Task: estimate the PBE+D3(BJ) result for ordered Al0.25Ga0.75BNP [P-6m2] (under biaxial strain of +3% in the (0001) plane).
Answer: lattice parameter a 6.568 Å, unit cell dimension c 6.652 Å, D_calc 3.069 g cm⁻³, average nearest-neighbor distance 1.889 Å, minimum distance from Ga to its nearest neighbors 1.905 Å and longest center-to-vertex distance in the Ga coordination polyhedron 1.911 Å

Task: estimate the DFT-PBE result for KB2C6 [Amm2] (+1% [010] uniaxial strain).
Answer: lattice parameter a 5.469 Å, b 5.163 Å, unit cell dimension c 9.017 Å, D_calc 1.732 g cm⁻³, average nearest-neighbor distance 1.641 Å and minimum distance from B to its nearest neighbors 1.523 Å

Q: What does DFT-PBEsol give for ordered ZnSe0.5Te0.5 [P3m1] (pressure: 2 GPa)?
A: The lattice parameter a is 4.087 Å, the unit cell dimension c is 6.729 Å, the D_calc is 5.753 g cm⁻³, the average nearest-neighbor distance is 2.465 Å, the minimum distance from Zn to its nearest neighbors is 2.417 Å and the longest center-to-vertex distance in the Zn coordination polyhedron is 2.601 Å.

Q: What does DFT-PBE give for ordered Mg0.25Cd0.25Zn0.5S [P3m1] (-0.75% [11-20] uniaxial strain)?
A: The lattice parameter a is 3.972 Å, the unit cell dimension c is 13.07 Å, the D_calc is 3.696 g cm⁻³, the average nearest-neighbor distance is 2.394 Å, the minimum distance from Zn to its nearest neighbors is 2.344 Å and the longest center-to-vertex distance in the Zn coordination polyhedron is 2.408 Å.

Q: What does DFT-PBEsol give for AsTaO4 [Cmmm]?
A: The lattice parameter a is 6.731 Å, the b is 6.898 Å, the unit cell dimension c is 3.107 Å, the D_calc is 7.364 g cm⁻³, the average nearest-neighbor distance is 2.004 Å and the minimum distance from Ta to its nearest neighbors is 1.963 Å.

Experiment gives RuTi (CsCl type, Pm-3m) at ambient pressure a = 3.06 Å.
Q: What does DFT-PBEsol give for B2 RuTi (pressure: 6 GPa)?
A: The lattice parameter a is 3.020 Å, the D_calc is 8.980 g cm⁻³, the average nearest-neighbor distance is 2.615 Å, the minimum distance from Ru to its nearest neighbors is 2.615 Å, the longest center-to-vertex distance in the Ru coordination polyhedron is 2.615 Å and the volume change is -2.413 %.

Q: What does DFT-PBE give for TiWO4 [C2/m]?
A: The lattice parameter a is 9.935 Å, the b is 3.821 Å, the unit cell dimension c is 7.956 Å, the D_calc is 6.904 g cm⁻³, the average nearest-neighbor distance is 1.964 Å and the angle between the a and c axes of the conventional cell is 109.6 degrees.

In the lab, Al8Mn4Dy (I4/mmm) shows a = 8.854, c = 5.099 Å (diffraction).
Q: What does DFT-PBE give for Al8Mn4Dy [I4/mmm]?
A: The lattice parameter a is 8.832 Å and the unit cell dimension c is 5.028 Å.

Q: What does DFT-PBEsol give for InScO3 [P63/mmc] (pressure: 6 GPa)?
A: The lattice parameter a is 3.450 Å, the unit cell dimension c is 12.01 Å, the D_calc is 5.574 g cm⁻³, the average nearest-neighbor distance is 2.079 Å, the minimum distance from O to its nearest neighbors is 1.992 Å and the longest center-to-vertex distance in the O coordination polyhedron is 2.180 Å.

Q: What does DFT-PBE give for RuCS [Pmn21] (-2.4% biaxial strain in the (100) plane)?
A: The lattice parameter a is 2.906 Å, the b is 5.310 Å, the unit cell dimension c is 4.482 Å, the D_calc is 6.969 g cm⁻³, the average nearest-neighbor distance is 1.836 Å and the minimum distance from S to its nearest neighbors is 1.737 Å.

Task: estimate the DFT-PBEsol result for Co2KSbAs [I4mm] (-1.5% [001] uniaxial strain).
Answer: lattice parameter a 3.803 Å, unit cell dimension c 14.06 Å, D_calc 5.774 g cm⁻³, average nearest-neighbor distance 2.521 Å, minimum distance from Sb to its nearest neighbors 2.468 Å and longest center-to-vertex distance in the Sb coordination polyhedron 2.468 Å

Task: estimate the PBE+D3(BJ) result for ordered NbS0.5SeTe0.5 [P3m1] (under biaxial strain of +0.5% in the (0001) plane).
Answer: lattice parameter a 3.457 Å, unit cell dimension c 12.58 Å, D_calc 6.420 g cm⁻³, average nearest-neighbor distance 2.583 Å, minimum distance from Nb to its nearest neighbors 2.447 Å and longest center-to-vertex distance in the Nb coordination polyhedron 2.603 Å

In experiments on NiPr2O4 (P42/ncm), a = 5.49, c = 12.17 Å (diffraction).
Q: What does PBE+U give for NiPr2O4 [P42/ncm]?
A: The lattice parameter a is 5.573 Å and the unit cell dimension c is 12.29 Å.

Task: estimate the DFT-PBE result for CdBeSi2P4 [I-4] (pressure: 8 GPa).
Answer: lattice parameter a 5.249 Å, unit cell dimension c 10.26 Å, D_calc 3.542 g cm⁻³, average nearest-neighbor distance 2.204 Å, minimum distance from P to its nearest neighbors 2.146 Å and longest center-to-vertex distance in the P coordination polyhedron 2.452 Å

Task: estimate the DFT-PBEsol result for SnHfC2O8 [I-4m2] (pressure: 1.5 GPa).
Answer: lattice parameter a 6.413 Å, unit cell dimension c 5.389 Å, D_calc 6.731 g cm⁻³, average nearest-neighbor distance 1.519 Å and mean bond length between the Sn site and its 8 nearest neighbours 2.143 Å

Task: estimate the DFT-PBE result for a nanosheet of AuHO2 (uniaxial strain εxx = +1.5%, x ∥ shortest lattice vector) (remark: doubtful).
Answer: lattice parameter a 3.127 Å